First-principles data

Within PBEsol, trigonal ordered Cd₀.₅Hg₀.₅S₀.₅Se₀.₅ in P3m1 is found to have a shear modulus (Hill average) of 14.92 GPa, a Young's modulus (Hill average) of 41.08 GPa, an elastic constant C11 of 76.82 GPa, an elastic constant C12 of 48.23 GPa, an elastic constant C13 of 40.02 GPa and an elastic constant C33 of 88.45 GPa.
B2 RhAl in Pm-3m was studied in revPBE, where its volume equals 13.7 Å³/atom.
Within PET-OMAD-S (machine-learned potential), 3R-CuAlO₂ is found to have a volume of 9.9 Å³/atom. As measured, it has a volume of 10.04 Å³/atom (diffraction).
tetragonal TiWGe₄ in P4/mmm was studied in r2SCAN, where its formation energy equals -0.07 eV/atom.